DFT results

* Mo2O2ICl7 (P1), +1.5% (100) biaxial strain: TPSSh calculated direct band gap 1.223 eV
* C10H10O4Se2 (P-1): HSE06+D3 calculated direct band gap 4.000 eV, hole effective mass (harmonic mean over directions) 1.471 m₀
* Pb4SSe2Te (F222), +3% biaxial strain in the (110) plane: hybrid DFT (HSE06) calculated direct band gap 0.541 eV, E(ε) − E(0) 14.83 meV per atom, average in-plane stress (tensile positive) 2.522 GPa
* triclinic V2Mg2O7, under biaxial strain of +3% in the (001) plane, other dimensions fixed: M06-SX calculated direct band gap 5.294 eV
* RbLaS2 (P63/mmc), on the lattice of RbYbS2: hybrid DFT (HSE06) calculated direct band gap 3.153 eV
* beta-HgS, ε = -3.6% along [111], all other strain components zero: sX-LDA calculated direct band gap 0.224 eV, E(ε) − E(0) 10.99 meV per atom, uniaxial stress σ (positive in tension) -3.677 GPa; vs lab value: HgS (F-43m): optical gap 0.54 eV (film, absorption edge from transmission and reflection)
* orthorhombic In2Ba2O5, +1% (001) biaxial strain: hybrid DFT (HSE06) calculated direct band gap 2.125 eV; vs lab value: In2Ba2O5 (Ima2): optical gap 2.94 eV (at an unstated temperature, by diffuse reflectance spectroscopy, on a polycrystal)
* m-ZrO2, -1.5% [001] uniaxial strain: HSE06@PBE calculated direct band gap 5.652 eV; vs lab value: unstrained ZrO2 (monoclinic, P21/c): smallest direct gap 5.3 eV (electron energy loss spectroscopy)
* C18H4F4N4O4 (P-1): HSE06+D3 calculated direct band gap 2.926 eV, hole effective mass (harmonic mean over directions) 6.077 m₀
* cadmium zinc telluride CdZnTe2 (R3m), -3% (0001) biaxial strain: DFT (r2SCAN) calculated direct band gap 1.215 eV
* CdMg2S2Te (Cmc21), +4.5% (001) biaxial strain: r2SCANh calculated direct band gap 3.005 eV
* Al6S2OSe6 (Imm2): evGW@r2SCAN calculated direct band gap 4.956 eV
* strontium nitride SrN6 (Fddd): hybrid DFT (HSE06) calculated direct band gap 4.940 eV
* NaSeO2F (P21/m): hybrid DFT (HSE06) calculated direct band gap 5.632 eV
* AgGe2P3 (Cc): hybrid DFT (HSE06) calculated direct band gap 0.631 eV
* Mo3WS6Se2 (Imm2), [001], [100] shear strain component = +5.4%: hybrid DFT (HSE06) calculated direct band gap 1.464 eV
* indium gallium aluminum nitride In2GaAl5N8 (Cm): DD-r2SCANH calculated direct band gap 3.911 eV
* tin fluoride SnF4 (C2/c): PBEsol+D3 calculated direct band gap 3.329 eV
* Hg4Cd4Se7Te (Pmm2): hybrid DFT (HSE06) calculated direct band gap 0.460 eV
* C14H10P2 (P21/c): DD-RSH-CAM calculated direct band gap 4.074 eV
* Ga5As2Sb3 (I-4m2): hybrid DFT (HSE06) calculated direct band gap 0.753 eV
* AlAuSiO4 (I-4): HSEsol calculated direct band gap 2.794 eV
* lead mercury selenide PbHgSe2 (R-3m): hybrid DFT (HSE06) (remark: doubtful) calculated direct band gap 1.053 eV
* cubic Hf3N4: DD-r2SCANH+SOC calculated direct band gap 1.849 eV; vs lab value: band gap 1.8 eV (at an unstated temperature, by x-ray absorption and emission)
* Li3NbSeTe3 (R3m): vdW-DF3-opt2 calculated direct band gap 1.903 eV
* yttrium tantalum oxide Y3TaO7 (Cmcm): HSE12s calculated direct band gap 5.469 eV
* LiNbO3-type TiMgO3: DD-RSH-CAM calculated direct band gap 6.866 eV; vs lab value: TiMgO3 (R-3): band gap 3.7 eV (298 K)
* Bi2Sb4O8BrCl (I4/mmm), cell parameters taken from In2Sb4O8BrCl: AM05 calculated direct band gap 1.401 eV
* tin tungsten oxide SnWO5 (C2), +1% [010] uniaxial strain: hybrid DFT (HSE06) calculated direct band gap 3.965 eV
* Sr12Si3GeO4 (Pm), -1.5% [001] uniaxial strain: DFT (r2SCAN) calculated direct band gap 0.532 eV
* sodium platinum oxide Na2PtO3 (C2/m): hybrid DFT (HSE06) calculated direct band gap 3.282 eV
* C5H3I2N (Fmm2), -0.75% [100] uniaxial strain: HSE06+D3 calculated direct band gap 4.522 eV, E(ε) − E(0) 0.082 meV per atom, uniaxial stress σ (positive in tension) -0.089 GPa